DFT results

GaAlAs2 (P3m1), Be substituting for Al (site 3 of 3), 1 in 12 by r2SCAN → calculated width of the largest electronic gap close to EF 1.354 eV, calculated electronic gap between occupied and empty levels 0.000 eV
Bi2OS2, Zn substituting for Bi (4-fold site) in a sheet, 1 in 8 by HSE03 (remark: doubtful: the run may have ended in a false, metastable or unconverged electronic or spin state) → calculated width of the largest electronic gap close to EF 0.904 eV, calculated electronic gap between occupied and empty levels 0.000 eV, total spin moment ms of the cell 0.393 Bohr magnetons, highest spin magnetic moment among all atomic sites 0.002 Bohr magnetons
ZnO (Imm2), neutral native oxygen interstitial (Oᵢ), (110)-oriented, in-plane biaxial strain of -4.5%, supercell size 32 atoms by PBE → calculated width of the largest electronic gap close to EF 0.904 eV, calculated electronic gap between occupied and empty levels 0.904 eV; vs lab value: undoped ZnO (P63mc): band gap 3.2 eV (300 K)
LaYAl₂O₆ (R32), neutral oxygen vacancy defect (VO) (6-fold site), supercell of 40 atoms by PBE → calculated width of the largest electronic gap close to EF 2.361 eV, calculated electronic gap between occupied and empty levels 1.698 eV
Mg₂AlN₂I (I-4m2) by HSE03 → calculated width of the largest electronic gap close to EF 2.731 eV, calculated electronic gap between occupied and empty levels 2.731 eV
SiC (P3m1), Mo substituting for Si (site 2 of 5), 1 in 20 by r2SCAN0 (remark: doubtful: differences from other cells or methods may come from unequal k-meshes, smearings or other settings) → calculated width of the largest electronic gap close to EF 1.942 eV, calculated electronic gap between occupied and empty levels 1.942 eV, total spin moment ms of the cell 2 Bohr magnetons, highest spin magnetic moment among all atomic sites 1.592 Bohr magnetons; vs lab value: undoped SiC (4H, P63mc): band gap 3.26 eV (indirect)
InBr (Cmcm) by vdW-DF → calculated width of the largest electronic gap close to EF 1.619 eV, calculated electronic gap between occupied and empty levels 1.619 eV; vs lab value: band gap 2.13 eV (single crystal, 2 K, wavelength-modulated absorption)
Mg7ZnO8 (P2/m), Li substituting for Mg (site 3 of 5), 7.14% Li by PBEsol (remark: doubtful: the moment doesn't fit the electron count, so bands are partly filled on this k-mesh) → calculated width of the largest electronic gap close to EF 3.888 eV, calculated electronic gap between occupied and empty levels 0.000 eV
Cd₄Se₃S (P-43m) by PBEsol+D3 → calculated width of the largest electronic gap close to EF 0.742 eV, calculated electronic gap between occupied and empty levels 0.742 eV
SiO2 (Ima2), neutral O vacancy (site 3 of 3), 36-atom cell by PBE → calculated width of the largest electronic gap close to EF 5.260 eV, calculated electronic gap between occupied and empty levels 5.260 eV; vs lab value: undoped SiO2 (phase not stated): band gap 9.0 eV (300 K)
SiGe (Pm) by HSE06 → calculated width of the largest electronic gap close to EF 0.923 eV, calculated electronic gap between occupied and empty levels 0.923 eV; vs lab value: Si0.5Ge0.5 (alloy, amorphous): optical gap 1.45 eV (film, hydrogenated a-Si,Ge:H, about 50 at.% Ge, glow discharge, Tauc plot)
MgSc2Se4 (I41/amd) by PBE0 → calculated width of the largest electronic gap close to EF 2.747 eV, calculated electronic gap between occupied and empty levels 2.747 eV; vs lab value: MgSc2Se4 (Fd-3m): band gap 2.3 eV (powder, optical absorption)
KAg₂SbS₄ (I-42m) by HSE06 (remark: doubtful) → calculated width of the largest electronic gap close to EF 1.636 eV
CoC₂N₂S₂ (C2/m), neutral cobalt vacancy defect (VCo), supercell of 28 atoms by HSE06 → calculated width of the largest electronic gap close to EF 0.884 eV, calculated electronic gap between occupied and empty levels 0.000 eV, total spin moment ms of the cell 1 Bohr magnetons, highest spin magnetic moment among all atomic sites 0.726 Bohr magnetons; vs lab value: undoped CoC2N2S2 (C2/m): band gap 3.2 eV (powder, diffuse reflectance)
B2 KBr, neutral interstitial hydrogen (Hᵢ), supercell of 32 atoms by HSE06@PBE → calculated width of the largest electronic gap close to EF 2.705 eV, calculated electronic gap between occupied and empty levels 2.705 eV, total spin moment ms of the cell 1 Bohr magnetons, highest spin magnetic moment among all atomic sites 0.196 Bohr magnetons; vs lab value: undoped KBr (phase not stated): band gap 7.5 eV (50 K)
BaZnAsF (P4/nmm) by RPBE → calculated width of the largest electronic gap close to EF 0.340 eV, calculated electronic gap between occupied and empty levels 0.340 eV
BiRu2AsO6 (R3) by r2SCAN0 → calculated width of the largest electronic gap close to EF 1.922 eV, calculated electronic gap between occupied and empty levels 0.824 eV
Mg₂SnSiAs₄ (C2), neutral silicon antisite on the tin site (SiSn), (110)-oriented, in-plane biaxial strain of -3%, supercell size 32 atoms by HSE06@PBE → calculated width of the largest electronic gap close to EF 1.759 eV, calculated electronic gap between occupied and empty levels 1.759 eV
SnMgSTe (R3m), neutral sulfur antisite on the tellurium site (STe), supercell of 28 atoms by rev-vdW-DF2 → calculated width of the largest electronic gap close to EF 0.330 eV, calculated electronic gap between occupied and empty levels 0.330 eV
Zn₂SSe (P-4m2), sulfur-site tellurium (TeS), 1 out of 8 by r2SCAN → calculated width of the largest electronic gap close to EF 2.036 eV, calculated electronic gap between occupied and empty levels 2.036 eV
Ga₈Se₅S₃ (P3m1), neutral gallium vacancy defect (VGa) (site 1 of 8), supercell of 48 atoms by r2SCAN+D3(BJ) → calculated width of the largest electronic gap close to EF 1.216 eV, calculated electronic gap between occupied and empty levels 0.000 eV
Mo₄S₃Te₅ (Pm), sulfur-site selenium (SeS) (site 3 of 3), 1 out of 6 by rev-vdW-DF2 → calculated width of the largest electronic gap close to EF 0.541 eV, calculated electronic gap between occupied and empty levels 0.541 eV
K2TiF6 (P-3m1), Ca substituting for K, 1 in 6 by PBE → calculated width of the largest electronic gap close to EF 4.747 eV, calculated electronic gap between occupied and empty levels 0.000 eV
Ga₃AlN₄ (P3m1), aluminum-site tin (SnAl) (site 1 of 2), Sn doping level: 16.7% by optB88-vdW → calculated width of the largest electronic gap close to EF 1.824 eV, calculated electronic gap between occupied and empty levels 0.000 eV; vs lab value: Al0.25Ga0.75N (alloy): optical gap 4.2 eV (film, nanostructure, 10 K, approximate absorption edge, waveguide layer in GaN quantum dot heterostructure, photoluminescence excitation)
YSeH (P-6m2), selenium-site bismuth (BiSe), 1 out of 8 by PBE → calculated width of the largest electronic gap close to EF 1.410 eV, calculated electronic gap between occupied and empty levels 0.000 eV
GaAl3Sb2As2 (Pm) by PBEsol → calculated width of the largest electronic gap close to EF 0.302 eV, calculated electronic gap between occupied and empty levels 0.302 eV
CdZnS₂ (P3m1) by optB88-vdW → calculated width of the largest electronic gap close to EF 1.547 eV, calculated electronic gap between occupied and empty levels 1.547 eV
β-H₂CdO₂, cadmium-site aluminum (AlCd), +1% biaxial strain in the (0001) plane (indexed on the ordered cell), 1 in 6 by PBE → calculated width of the largest electronic gap close to EF 1.285 eV, calculated electronic gap between occupied and empty levels 0.000 eV; vs lab value: H2CdO2 (P-3m1): band gap 4.45 eV (nanostructure, 40 nm, optical absorption)
SnGeO4 (Cmmm), neutral Sn-on-Ge antisite, 24-atom cell by r2SCAN → calculated width of the largest electronic gap close to EF 2.193 eV, calculated electronic gap between occupied and empty levels 2.193 eV
Ba₂SrTi₃O₉ (P4mm), neutral titanium vacancy defect (VTi) (site 1 of 3), supercell of 30 atoms by PW91 (remark: doubtful: the moment doesn't fit the electron count, so bands are partly filled on this k-mesh) → calculated width of the largest electronic gap close to EF 1.579 eV, calculated electronic gap between occupied and empty levels 0.000 eV
HfSnSSe3 (P3m1), neutral Se-on-Sn antisite, 24-atom cell by HSE06@PBE → calculated width of the largest electronic gap close to EF 1.057 eV, calculated electronic gap between occupied and empty levels 1.057 eV
GeSi11 (P3m1) by HSE06 → calculated width of the largest electronic gap close to EF 0.933 eV, calculated electronic gap between occupied and empty levels 0.933 eV